Benchmark for beta-LiVO(AsO4)

Volume: calculated: GGA-PBE 11.86 Å³/atom; r2SCAN+U 11.35 Å³/atom; SevenNet-0 (machine-learned potential) 11.92 Å³/atom | expt.: 11.39 Å³/atom (diffraction)